Simulation summary

Calculations on Al6MgAuHf4 in C2/m with PBE (remark: doubtful: it includes the strain energy of another functional's geometry) yield a ΔH_f of -0.40 eV atom⁻¹.
With PBE+D3(BJ), we obtain for BiSbSeTe2 in P2_1/m ((010) in-plane biaxial strain of +0.8%) a unit cell dimension a of 7.446 Å, a cell parameter along the b axis of 4.242 Å, a cell parameter along the c axis of 10.22 Å, a density of 7.049 g/cm^3, a mean NN distance of 2.903 Å and a shortest center-to-vertex distance in the Sb coordination polyhedron of 2.720 Å.
With PBE, we obtain for VTiC2 in P4/mmm a calculated bandgap energy of 0.00 eV.
With optB86b-vdW, we obtain for Zn6B2C3O3 in Pmm2 a DOS near E_F (about ±0.4 eV) of 0.179 states/eV per atom.
Calculations on RuCoNi2Si8 in P2/m with LAK yield a ΔH_f of -0.21 eV atom⁻¹.
With optB86b-vdW, we obtain for RhAl in P3m1 a DOS near E_F (about ±0.2 eV) of 0.610 states/eV per atom.
With rev-vdW-DF2, we obtain for cubic strontium titanate in Pm-3m an average electron effective mass of 0.55 m₀. Experimentally, it has an electron mass of 1.8 mₑ (roughly, a density-of-states mass, at light doping, below 9 K, from the electronic specific heat, on Nb-doped single crystals).
Calculations on Sr2PbTiO6 in I4/m with LAK yield an average electron effective mass of 0.39 m₀.
With MACE-MPA-0 (machine-learned potential), we obtain for HfSi2N4 in R3m ((11-20) in-plane biaxial strain of -2%) a total energy per atom referenced to zero strain of 7.053 meV atom⁻¹ and an average in-plane stress (σ_xx + σ_yy)/2 (tensile > 0) of -5.482 GPa.
With PBEsol, we obtain for Ga3Al2As4Sb in R3m (-1.6% biaxial strain in the (0001) plane) an ε_zz (z normal to the (0001) plane) of 0.820 %.
Calculations on NiCoFe in P3m1 (+1% strain applied along the [0001] axis) with PBEsol yield an average volume per atom of 10.7 Å3/atom.
With PBEsol, we obtain for magnesium titanate (MgTiO3) in C2/m (+4.5% biaxial strain in (001), no Poisson relaxation) (remark: without LO-TO splitting) a highest phonon wavenumber at q = 0 (without LO–TO splitting) of 766 cm-1. As measured, unstrained MgTiO3 (R-3) has a highest zone-centre phonon of 714 cm⁻¹ (powder, 293 K, Raman spectroscopy).
With LDA, we obtain for α-cristobalite germanium dioxide in P4_12_12 an average volume per atom of 13.7 Å3/atom. Experiment gives GeO2 (P42/mnm) a volume of 9.26 Å³/atom (diffraction).
Calculations on Sn2Sr3O7 in I4/mmm with r²SCAN yield a directionally averaged hole effective mass (harmonic mean) of 1.346 m₀.
With PBEsol, we obtain for MoHfS4 in P-4m2 a DOS spin polarization near E_F of 8.99 %.
With PBE, we obtain for kesterite CZTSe (applied [110]–[001] shear of +2.25%) a total energy per atom referenced to zero strain of 1.243 meV atom⁻¹ and a σ_shear of 0.743 GPa.
Calculations on AlB2-type HfB2 in P6/mmm with LDA yield a DOS near E_F (about ±0.2 eV) of 0.097 states/eV per atom.
Calculations on HgSiN2 in R3m with PET-OMAD-S (machine-learned potential) (remark: without LO-TO splitting) yield a highest phonon wavenumber at q = 0 (without LO–TO splitting) of 1046 cm-1.
With r²SCAN, we obtain for RbCoNb2O7 in P2/c a highest spin moment of any atom of 0.000 μ_B.
Calculations on V2Zr3HfN6 in P-3m1 with PBE (remark: doubtful) yield a ΔH_f of -1.16 eV atom⁻¹.
Calculations on Ag2PbP2O7 in P-1 (-3% uniaxial strain along [100]) with PBE yield a calculated bandgap energy of 2.12 eV.
Calculations on V3Ga3N8 in P-6 (uniaxial [0001] strain of +3%, laterally clamped) with PBEsol yield a mean NN distance of 1.800 Å, a shortest center-to-vertex distance in the N coordination polyhedron of 1.736 Å and a distance from N to its farthest first-shell neighbor of 2.003 Å.
With SevenNet-0 (machine-learned potential), we obtain for In5P2As3 in R3m a ΔH_f of -0.22 eV atom⁻¹.
Calculations on ZnCa2H6 in I4/mmm with r²SCAN (remark: doubtful) yield a directionally averaged hole effective mass (harmonic mean) of 0.346 m₀.